{"formula": "BaMoO4", "sg": "Cmcm", "xc": "DFT-HSE06", "calculated E_gap [eV]": 5.53, "measured": "BaMoO4 (scheelite, I41/a): optical gap = 4.5 eV (powder, ball-milled 5 h at 500 rpm, crystallite size 24 nm, UV-Vis absorption)"}
{"formula": "B6Sb5P", "sg": "P31m", "xc": "DFT-PBEsol", "calculated E_gap [eV]": 0.70}
{"formula": "GaAl2N3", "sg": "Immm", "xc": "evGW0@r2SCAN", "calculated E_gap [eV]": 4.52, "measured": "GaAl2N3 (alloy, P63mc): band gap = 4.87 eV (film, optical transmittance and reflectance)"}
{"formula": "ScInSe2", "sg": "P6_3/mmc", "case": "-1% equibiaxial strain in (0001)", "xc": "DFT-HSE06", "calculated E_gap [eV]": 0.55}
{"formula": "TiNb5", "sg": "C2/m", "xc": "BLYP", "calculated E_gap [eV]": 0.00}
{"formula": "K2HOCl", "sg": "P2_1/m", "xc": "sX-LDA", "calculated E_gap [eV]": 5.05}
{"formula": "InGa3As4", "sg": "P-43m", "xc": "GW (G₀W₀@HSE06)", "calculated E_gap [eV]": 1.17, "measured": "In0.25Ga0.75As (alloy, F-43m): band gap = 1.18 eV (film, strained on GaAs, optical measurement)"}
{"formula": "VIr2Zn", "sg": "P4/mmm", "case": "+1% equibiaxial strain in (001)", "xc": "DFT-PBEsol", "calculated E_gap [eV]": 0.00}
{"formula": "HfCoNiGa", "sg": "Imm2", "xc": "DFT-HSE06", "calculated E_gap [eV]": 0.00}
{"formula": "Na2PbCl6", "sg": "P-3m1", "xc": "HISS+SOC", "calculated E_gap [eV]": 3.49}
{"formula": "FeRh2In", "sg": "P4/mmm", "case": "at 6 GPa", "xc": "DFT (LDA)", "calculated E_gap [eV]": 0.00}
{"formula": "Zn8SeTe7", "sg": "P-4m2", "xc": "GW (G₀W₀@r2SCAN)", "calculated E_gap [eV]": 2.21}
{"formula": "monoclinic wolframite ScNbO4", "xc": "MS-B86bl", "calculated E_gap [eV]": 3.81, "measured": "band gap = 4.8 eV (monoclinic wolframite-type, powder, UV-vis diffuse reflectance)"}
{"formula": "InAl5Sb6", "sg": "R3", "xc": "DFT-r2SCAN", "calculated E_gap [eV]": 1.20}
{"formula": "Cu2ZrTe3", "sg": "C2/m", "case": "at 4 GPa", "xc": "DFT-r2SCAN", "calculated E_gap [eV]": 0.00}
{"formula": "CsAuMgTe2", "sg": "Cmme", "case": "-3% equibiaxial strain in (010)", "xc": "DFT-HSE06", "calculated E_gap [eV]": 2.87}
{"formula": "Sr2YLuAg2Se6", "sg": "Cm", "xc": "DSH", "calculated E_gap [eV]": 1.99}
{"formula": "VTa4TiC6", "sg": "P-3m1", "xc": "HISS", "calculated E_gap [eV]": 0.00}
{"formula": "Ag2CdGeS4", "sg": "I-4", "xc": "DFT-HSE06", "calculated E_gap [eV]": 1.97, "measured": "Ag2CdGeS4 (orthorhombic, Pna2_1, Pna21): band gap = 2.32 eV"}
{"formula": "Ga5AlP4As2", "sg": "P3m1", "case": "under uniaxial strain of +2% in the [11-20] direction", "xc": "DFT-HSE06", "calculated E_gap [eV]": 1.07}
{"formula": "monoclinic ZrMo2O8", "sg": "C2/c", "case": "under uniaxial strain of +1% in the [100] direction", "xc": "GW (G₀W₀@r2SCAN)", "calculated E_gap [eV]": 4.58}
{"formula": "RbAgTe", "sg": "P6_3/mmc", "xc": "DFT-PBEsol", "calculated E_gap [eV]": 0.43}
{"formula": "Eu2Fe4AsP3", "sg": "Amm2", "case": "at the lattice parameters of Eu2Pd4AsP3", "xc": "DFT-r2SCAN", "calculated E_gap [eV]": 0.00}
{"formula": "LuTiSi", "sg": "P4/nmm", "case": "at the lattice parameters of LuTiGe", "xc": "r2SCAN+SOC", "calculated E_gap [eV]": 0.00}